Computed values

| formula | space group | system | method | computed direct band gap [eV] | measured |
|---|---|---|---|---|---|
| 2H-tin disulfide | - | ε_biax = +1.6% in the (0001) plane | GW (G₀W₀@PBE) | 2.013 | unstrained SnS2 (P-3m1): smallest direct gap = 2.88 eV (optical measurement) |
| NaCl-type silver chloride | - | - | WC | 3.041 | smallest direct gap = 5.15 eV (single crystal, direct transition at zone centre) |
| BAl2As2Sb | I-4m2 | - | PBE0@PBE | 1.692 | - |
| AlBP2 | R3m | - | HSE06@PBE | 2.373 | - |
| MgCd2Te3 | P3m1, No. 156 | - | HSE06@PBE | 1.865 | - |
| antifluorite lithium telluride | - | at a pressure of 3 GPa | HSE06@PBE | 4.436 | - |
| Si2P2O | Cmc21, No. 36 | - | PBE0@PBE | 2.940 | - |
| wurtzite boron nitride | - | - | rev-vdW-DF2 | 8.253 | BN (hexagonal (layered), P63/mmc): smallest direct gap = 6.42 eV (film, 300 K, photocurrent excitation spectroscopy) |